Simulation summary

With r2SCAN+rVV10, we obtain for the (112) surface of Tl3Er5 in No. 140 a surface energy per unit area of 1.25 J/m². Calculations on the (11-20) surface of hcp Sc in No. 194 with r2SCAN meta-GGA yield an E_vac − E_F of 3.03 eV. Experiment gives Sc (P63/mmc) a work function of 3.5 eV. Calculations on the (112) surface of LaNi2As2 in P4/nmm (slab: large) with r2SCAN meta-GGA yield a r²SCAN adsorption energy of H of -0.379 eV. Calculations on Rb2PbO3 in Cmc21 with r2SCAN+rVV10 yield a magnetization M of 0.00 μB/atom. With HSE06 hybrid DFT, we obtain for BiSrS2F in No. 129 a calculated band gap E_g of 1.22 eV. As measured, it has a band gap of 1.07 eV (tetragonal layered, powder, optical absorption). Calculations on chalcopyrite BeGeAs2 with py-sc-fermi, on r2SCAN's energies with HSE06's band edges yield a log₁₀ N_D (dissolved donors, cm⁻³) of 16.5. Calculations on CuDyBaTe3 in No. 63 with r2SCAN+rVV10 (remark: 4f levels left out) yield a calculated band gap E_g of 0.73 eV. With the study of adsorption in the RPA (on RPBE's orbitals and structures), we obtain for the (111) surface of Rh3PtH in Pm-3m a ΔE_RPA(top − best non-top site) for CO of -0.28 eV. Calculations on BaCrTeO6 in C2 with r2SCAN+U yield a modulus of rigidity (G) of 38 GPa and a Young's modulus of 101 GPa. Calculations on a single iridium impurity atom in Al2Ti5C3 in No. 166 with r2SCAN meta-GGA yield a dissolution energy of iridium of -0.50 eV, an Ir solution enthalpy at saturation of 1.68 eV and a volume change per Ir solute atom of -4.0 Å³. With r2SCAN+rVV10, we obtain for the (21-32) surface of Zr5Sb3S in No. 193 an E_vac − E_F of 3.90 eV. Calculations on BaAl(BO3)F2 in P-62c with DD-r2SCANH with spin-orbit coupling yield a DD-r2SCANH minimum direct gap minus fundamental gap of 0.07 eV. With r2SCAN+rVV10, we obtain for the (011) surface of KSb2Se4 in P-1 a surface energy per unit area of 0.26 J/m². With r2SCAN+U, we obtain for V4RaO8 in No. 12 a ΔE_f of -2.59 eV per atom. Calculations on kesterite ZnCu2GeTe4 (no spin) with HSE06 hybrid DFT yield a calculated band gap E_g of 0.69 eV. Calculations on Sc2Cu2Ba4O9 in No. 47 with r2SCAN meta-GGA (remark: the magnetic order is undecided) yield a maximum on-site magnetic moment of 0.20 μB, a μ_0M of 0.02 T, a Fermi-level spin polarization magnitude of 85 % and a magnetic energy difference ΔE = E_other − E_FM (lowest-energy other order) of 0.0 meV per magnetic atom.